crystal	symmetry	system	functional	remark	ΔHf [eV atom⁻¹]	measured
Mn3S2Se	Immm	-	LDA	doubtful	-0.3	-
NbSi2C3	P3m1	-	MACE-MPA-0 (machine-learned potential)	-	-0.1	-
TiSnSe4	P-3m1	-	LDA	-	-0.7	-
RuCoSi2	P4/mmm	-	SevenNet-0 (machine-learned potential)	-	-0.5	-
zircon-type scandium orthophosphate	-	-	PBEsol	-	-3.0	-
Sn3Si2GeO12	P2	-	optB88-vdW	doubtful: it includes the strain energy of another functional's geometry	-1.8	-
Ba2YInSe5	Cmc21	-	r2SCAN	-	-1.9	-
PtAl4	I4/m	-	PBE	doubtful: it includes the strain energy of another functional's geometry	-0.4	-
TiTaNbAl9	Cm	-	PBE	doubtful: it includes the strain energy of another functional's geometry	-0.4	-
LaAsTe	Pnma	-	r2SCAN	-	-1.5	-
Sr3Ca3Au2Zn2	Amm2	-	PBEsol	-	-0.4	-
Fe2Ni2B3	C2/c	-	TPSS	doubtful: it includes the strain energy of another functional's geometry	-0.2	-
caesium cadmium bromide (CsCdBr3)	P63/mmc	-	PET-OMat-S (machine-learned potential)	-	-1.4	formation enthalpy -743 kJ/mol (powder, 298.1 K, solution calorimetry)
NaLiTi2O4	C2/m	-	LDA	doubtful: it includes the strain energy of another functional's geometry	-3.0	-
HfSnS2Se2	P2/m	sheet, 1 layer	r²SCAN+rVV10	doubtful: it includes the strain energy of another functional's geometry	-1.0	-
TaSiC2	P63mc	-	SevenNet-l3i5 (machine-learned potential)	-	0.0	-